DFT results

We ran r2SCAN on monoclinic InBN2 [Cm] (+1% uniaxial strain along [010]) and found that its energy relative to the unstrained cell is 1.661 meV/atom and its uniaxial stress, positive in tension is 4.917 GPa.
We ran r2SCAN+rVV10 on hexagonal Ti3Al [P63/mmc] and found that its volume is 16.4 Å³ per atom. When Ti3Al (P63/mmc) is measured, the volume is 16.72 Å³/atom (300 K, diffraction).
When hexagonal MoWS2Se2 [P-6m2] is calculated with LDA, the hole mass (harmonic mean over directions) is 0.758 m_e.
We ran PET-OMAD-S (machine-learned potential) on orthorhombic CsYCdSe3 [Cmcm] (+2% biaxial strain in the (010) plane, other dimensions held) and found that its energy relative to the unstrained cell is 5.545 meV/atom and its mean in-plane stress, positive in tension is 1.397 GPa.
We ran optB88-vdW on trigonal Cd4SSeTe2 [P3m1] and found that its volume is 32.1 Å³ per atom.
We ran LDA on La2SiGe [Pmn21] and found that its density is 6.342 g/cm³, its mean distance to the nearest neighbour is 2.823 Å, its lattice constant a is 3.986 Å, its lattice constant b is 8.338 Å, its lattice constant c is 5.964 Å and its mean distance from the La site to its 7 nearest neighbours is 3.161 Å.
When hcp Nb [P63/mmc] is calculated with revPBE, the density of states within about 0.2 eV of the Fermi level is 1.406 states/eV per atom.
We ran PET-OMat-S (machine-learned potential) on tetragonal MnFeSb [P4/nmm] and found that its volume is 16.2 Å³ per atom.